Calculated properties

Ca₂AsF [P3̄m1] by PBEsol → ΔE_f -1.82 eV atom⁻¹
ordered WTaGe₁.₅Si₂.₅ [Pm] by optB88-vdW → ΔE_f -0.03 eV atom⁻¹
SnZnO2 [C2/m] by r2SCAN (remark: doubtful: it includes the strain energy of another functional's geometry) → ΔE_f -1.26 eV atom⁻¹
ordered ScAl₀.₅Ga₀.₅Sb₂ [P3m1] by PBEsol → ΔE_f -0.18 eV atom⁻¹
carbon dioxide [P6₃22] by SevenNet-0 (machine-learned potential) → ΔE_f -0.71 eV atom⁻¹
AlZn [Cm] by PET-MAD-S 1.6 (machine-learned potential) → ΔE_f 0.03 eV atom⁻¹
CoCu₃N [R3m] by PBEsol (remark: doubtful: it includes the strain energy of another functional's geometry) → ΔE_f 0.44 eV atom⁻¹
Hf5TaC4 [P3m1] by RPBE (remark: doubtful: it includes the strain energy of another functional's geometry) → ΔE_f -0.67 eV atom⁻¹
hafnium silicate [I4̄m2] by WC → ΔE_f -3.03 eV atom⁻¹; vs experimental value: HfSiO4 (I41/amd): formation enthalpy = -2050 kJ/mol (powder, 298 K, drop solution calorimetry)
CoNiSi2 [Pmm2] by PBE → ΔE_f -0.46 eV atom⁻¹
ordered InP₀.₈As₀.₂ [Imm2] by PBE → ΔE_f -0.24 eV atom⁻¹
Ge₂Bi₂STe₄ [Cm] by PET-OMAD-S (machine-learned potential) → ΔE_f -0.12 eV atom⁻¹
ordered CdS₀.₂₅Te₀.₇₅ [P4̄m2] by r2SCAN (remark: doubtful: it includes the strain energy of another functional's geometry) → ΔE_f -0.59 eV atom⁻¹
A15 trichromium silicide by PBEsol → ΔE_f -0.40 eV atom⁻¹; vs experimental value: formation enthalpy = -140 kJ/mol (298 K)
AlBiSc₂O₆ [P6̄m2] by LDA (remark: doubtful: it includes the strain energy of another functional's geometry) → ΔE_f -2.77 eV atom⁻¹
InAgEu₆ [P6̄m2] by PET-OMat-S (machine-learned potential) → ΔE_f -0.16 eV atom⁻¹
Mn₂Au₂OF₆ [Fd3̄m] by PBE+U → ΔE_f -1.88 eV atom⁻¹
PbSi₅ [P2/m] by PET-OMAD-S (machine-learned potential) → ΔE_f 0.19 eV atom⁻¹
Hf2ZrGeO8 [Pmm2] by revTPSS (remark: doubtful: it includes the strain energy of another functional's geometry) → ΔE_f -2.91 eV atom⁻¹
NbTaY₃La₃S₁₄ [P1] by PBEsol → ΔE_f -1.74 eV atom⁻¹
Ni₃IrSiGe₃ [Pm] by MACE-MPA-0 (machine-learned potential) → ΔE_f -0.37 eV atom⁻¹
ordered Na₀.₅Li₀.₅TaSe₃ [R32] by BLYP → ΔE_f -0.83 eV atom⁻¹
Au4AgPdSn6 [P3m1] by PET-OMat-S (machine-learned potential) → ΔE_f -0.22 eV atom⁻¹
Zr₂CaPbO₆ [P4/mmm] by PBE → ΔE_f -2.79 eV atom⁻¹
TaTlCa₂O₆ [P4/mmm] by PBE → ΔE_f -2.11 eV atom⁻¹
MnBiS₃ [C2/m] by rev-vdW-DF2 → ΔE_f -0.47 eV atom⁻¹
NiMnP [Pnma] by r2SCAN (remark: doubtful: it includes the strain energy of another functional's geometry) → ΔE_f -0.60 eV atom⁻¹
SnGeSi2O8 [Pmmm] by MACE-MPA-0 (machine-learned potential) → ΔE_f -2.19 eV atom⁻¹
PTaO4 [Cmmm] by PBE (remark: doubtful: it includes the strain energy of another functional's geometry) → ΔE_f -1.87 eV atom⁻¹
Li2GeO3 [Cmc21] by PBEsol → ΔE_f -2.05 eV atom⁻¹
Ti₂PbCaO₆ [Pmm2] by revTPSS (remark: doubtful: it includes the strain energy of another functional's geometry) → ΔE_f -2.73 eV atom⁻¹
Hf₇CN₆ [R3̄m] by PET-OMat-S (machine-learned potential) → ΔE_f -1.71 eV atom⁻¹